WMoSSe3 (Cm), -0.8% biaxial strain in the (100) plane by PBE+D3(BJ) -> harmonic mean of the directional hole effective masses 0.905 m_e, strain energy Es 1.896 meV/atom, avg. in-plane stress (+ = tension) -1.993 GPa
CdMnTe2 (Cm) by PET-OMat-S (machine-learned potential) -> E_form -0.3 eV atom⁻¹
Ge2N2O (Cmc21), biaxially strained by +1.2% in the (100) plane by DFT (PBE) -> lattice constant a 9.410 Å, length of lattice vector b 5.920 Å, c-axis length 5.255 Å, density 4.295 g/cm3, mean nearest-neighbour (NN) spacing 1.819 Å, distance from oxygen to the closest atom in its first coordination shell 1.793 Å [experiment: Ge2N2O (Cmc21): a = 9.312, b = 5.755, c = 5.105 Å (time-of-flight neutron diffraction, on the paper's own axes)]
Ga4Al2SbPAs4 (C2), +2% biaxial strain in (001), no Poisson relaxation by DFT (PBEsol) -> mean nearest-neighbour (NN) spacing 2.478 Å, distance from gallium to the closest atom in its first coordination shell 2.436 Å, longest Ga–X distance (X = first-shell neighbor) 2.615 Å